Calculated properties

[LDA] Sc2AlN3 in C2/m: theoretical smallest direct gap = 1.225 eV
[BEEF-vdW] rhombohedral I2 Lu2 Pb1 in R-3m, no. 166: theoretical smallest direct gap = 0.755 eV
[r²SCAN] GaB3PAs3 in Cm: theoretical smallest direct gap = 0.824 eV
[r2SCAN+D3(BJ)] orthorhombic Ga2 La2 O2 S1 Se3 in Pmc21, no. 26: theoretical smallest direct gap = 2.056 eV
[TPSSh] tetragonal In1 N2 Sc1 in P4/nmm, no. 129, -0.75% biaxial strain in the (001) plane: theoretical smallest direct gap = 1.339 eV
[HSE] trigonal Mg2 O4 Si1 in P-3m1, no. 164, +3.6% uniaxial strain along [11-20], other dimensions held: theoretical smallest direct gap = 6.419 eV; vs experimental value: unstrained Mg2 O4 Si1 (forsterite, Pnma): band gap 7.8 eV
[HSE] orthorhombic As1 Ga3 P1 Sb1 in Imm2, no. 44: theoretical smallest direct gap = 1.114 eV
[DD-r2SCANH] MgZnTe2 in R3m, +1.5% biaxial strain in the (0001) plane, other dimensions held: theoretical smallest direct gap = 2.425 eV
[HSE] tetragonal Ag2 Al1 Sb1 Se4 in I-4, no. 82: theoretical smallest direct gap = 1.855 eV, hole mass (harmonic mean over directions) = 0.605 m_e, elastic constant C11 = 55.18 GPa, elastic constant C12 = 42.52 GPa, elastic constant C13 = 42.70 GPa, elastic constant C33 = 58.36 GPa
[HSE06+D3(BJ)] HfSn2S5Se in Cm, -4.5% uniaxial strain along [001]: theoretical smallest direct gap = 1.723 eV
[HISS] InAl3Sb4 in Cm: theoretical smallest direct gap = 1.929 eV
[TM] rhombohedral In4 S1 Se3 in R3m, no. 160, +1% uniaxial strain along [11-20], other dimensions held: theoretical smallest direct gap = 0.664 eV
[HSE] cubic F3 Si1 in Fm-3m, no. 225: theoretical smallest direct gap = 5.977 eV
[RS-DDH] cubic Li3Sb: theoretical smallest direct gap = 3.091 eV; vs experimental value: Li3Sb (Fm-3m): smallest direct gap 3.1 eV (film, optical)
[HSE] α-SnS in Pnma, no. 62, at 4 GPa: theoretical smallest direct gap = 1.145 eV; vs experimental value: SnS (alpha-SnS, orthorhombic Pnma) at ambient pressure: smallest direct gap 1.39 eV (single crystal, 27 K, spectroscopic ellipsometry)
[rSCAN] Mg4ZnS3Se2 in R3m, -0.5% biaxial strain in the (0001) plane: theoretical smallest direct gap = 2.773 eV
[sX-LDA] orthorhombic Al1 As1 B1 N1 in Amm2, no. 38: theoretical smallest direct gap = 2.718 eV
[r2SCAN50] rhombohedral Ge3 Si1 in R3m, no. 160, -3% biaxial strain in the (0001) plane: theoretical smallest direct gap = 3.917 eV, energy relative to the unstrained cell = 29.45 meV/atom, mean in-plane stress, positive in tension = -7.695 GPa
[PBEsol+D3] MgCd3Hg2S6 in P3m1: theoretical smallest direct gap = 0.357 eV
[rev-vdW-DF2] rhombohedral Ga1 S1 in R3m, no. 160, +3% biaxial strain in the (0001) plane, other dimensions held: theoretical smallest direct gap = 0.836 eV; vs experimental value: unstrained Ga1 S1 (P63/mmc): smallest direct gap 3.05 eV
[optB86b-vdW] RaS2 in C2/c, -1.6% biaxial strain in the (001) plane: theoretical smallest direct gap = 1.716 eV
[HSE] trigonal Ca1 O6 Pb1 S1 in P312, no. 149: theoretical smallest direct gap = 3.426 eV
[HSE] rhombohedral Ge2 Pb2 S1 Te3 in R3m, no. 160, +2.4% biaxial strain in the (0001) plane: theoretical smallest direct gap = 1.173 eV, energy relative to the unstrained cell = 7.688 meV/atom, mean in-plane stress, positive in tension = 1.718 GPa
[rVV10] tetragonal Al1 Cl4 Cu1 in I-4, no. 82 (remark: doubtful: it relaxed to a cell whose proportions differ from the given one's by over 8%): theoretical smallest direct gap = 2.514 eV; vs experimental value: Al1 Cl4 Cu1 (P-42c): optical gap 4.3 eV (powder, diffuse reflectance edge)